When CdHgS8Zn6 in P3m1, trigonal is calculated with DFT-PBEsol (remark: doubtful), the direction-averaged optical dielectric constant is 6.677, the average lattice thermal conductivity at 300 K is 4.163 W/m·K, the lattice thermal conductivity perpendicular to the c axis at 300 K is 5.380 W/m·K, the c-axis κ_lat at 300 K is 1.730 W/m·K, the mean phonon thermal conductivity κph at 300 K, excluding phonon-isotope scattering is 4.385 W/m·K and the mean long-wavelength refractive index is 2.584. When NaNbO2 in R3m, rhombohedral is calculated with DFT-PBEsol, the direction-averaged optical dielectric constant is 7.939 and the mean long-wavelength refractive index is 2.818. When Lu3O12WY3 in R3, rhombohedral is calculated with DFT (r2SCAN), the direction-averaged optical dielectric constant is 4.295, the mean long-wavelength refractive index is 2.072 and the birefringence n∥ − n⊥ relative to the optic axis is -0.049. We ran DFT (r2SCAN) on O2Sn in P3_221, trigonal and found that its direction-averaged optical dielectric constant is 3.475, its mean long-wavelength refractive index is 1.864 and its birefringence n∥ − n⊥ relative to the optic axis is 0.038. In the lab, O2Sn (P42/mnm) shows an electronic permittivity of 4.05 (average over crystal directions). In the lab, O2Sn (cassiterite, P42/mnm) shows a size of the birefringence of 0.096 (at 589 nm, mean value, natural mineral). In the lab, O2Sn (rutile, P42/mnm) shows a refractive index of 2.006. When ordered Mg0.5Cd0.5Se in Pmmn, orthorhombic is calculated with DFT-PBEsol (remark: doubtful), the direction-averaged optical dielectric constant is 9.034 and the mean long-wavelength refractive index is 3.006. When BiO5Ta in C2/c, monoclinic is calculated with r2SCAN+D3(BJ), the direction-averaged optical dielectric constant is 3.963 and the mean long-wavelength refractive index is 1.991. When Li3NbO4 in I4/mmm, tetragonal (under 1.5 GPa pressure) is calculated with DFT-PBEsol (remark: doubtful), the direction-averaged optical dielectric constant is 4.948 and the mean long-wavelength refractive index is 2.224. We ran DFT-PBEsol on AgInSiTe4 in I-4, tetragonal (remark: doubtful) and found that its direction-averaged optical dielectric constant is 12.30, its lattice thermal conductivity perpendicular to the c axis at 300 K is 2.179 W/m·K and its mean long-wavelength refractive index is 3.507.